Compound & Space group & System & measured & Method & Remark & Result \\
\hline
CsRbAg$_4$I$_6$ & Amm2, orthorhombic & uniaxial [010] strain of +1.2% & - & PBEsol & - & orientationally averaged effective hole mass (harmonic average) 0.722 m0; strain energy 0.175 meV per atom; σ$_{uniaxial}$ (tensile > 0) 0.127 GPa \\
H$_2$O & C222$_1$, orthorhombic & - & H2O (ice, P63/mmc): optical gap 7.4 eV (ultraviolet absorption edge) & HSE06@PBE & - & theoretical minimum direct band gap 7.327 eV \\
WMo$_3$S$_5$Se$_3$ & Cm, monoclinic & +1.5% biaxial strain parallel to (100), zero out-of-plane strain & - & GFN1-xTB (tight binding) & doubtful: it relaxed to a cell whose proportions differ from the given one's by over 8% & strain energy 4.656 meV per atom; mean in-plane stress (negative in compression) 2.655 GPa \\
SnGe & F-43m & -1% biaxial strain in the (110) plane & - & GFN1-xTB (tight binding) & - & cell volume per atom 28.0 A^3/atom \\
Ba3SrMn4F16 & Cm & - & - & r2SCAN & - & maximum local spin moment 4.620 μ_B \\
SiCO$_4$ & Cmmm, orthorhombic & - & - & HSE06@PBE & - & theoretical band gap E$_g$ 4.06 eV \\
SrSc2ZrO6 & Pmc21 & - & - & PBEsol & - & electron band mass 1.44 m0 \\
hexagonal ZnS & - & -1% equibiaxial strain in (0001) & - & PBE & - & strain energy 2.211 meV per atom; mean in-plane stress (negative in compression) -1.415 GPa \\
NbW$_2$MoS$_8$ & Pmm2, orthorhombic & +1% equibiaxial strain in (010) & - & GFN1-xTB (tight binding) & - & near-Fermi-level density of states (DOS, window half-width ≈ 0.4 eV) 0.303 states/eV per atom; strain energy 2.224 meV per atom; mean in-plane stress (negative in compression) 1.867 GPa \\
ilmenite LiNbO$_3$ & - & +1.2% equibiaxial strain in (0001) & - & PBE & - & strain energy 2.634 meV per atom; mean in-plane stress (negative in compression) 3.308 GPa \\
W2S3Se & - & sheet & - & r2SCAN & - & theoretical minimum direct band gap 1.863 eV \\
NiO & Fm-3m, cubic & 20 GPa & NiO (Fm-3m) at ambient pressure: optical gap 3.8 eV (at an unstated temperature, by optical reflectance) & PBEsol & doubtful & theoretical band gap E$_g$ 0.00 eV \\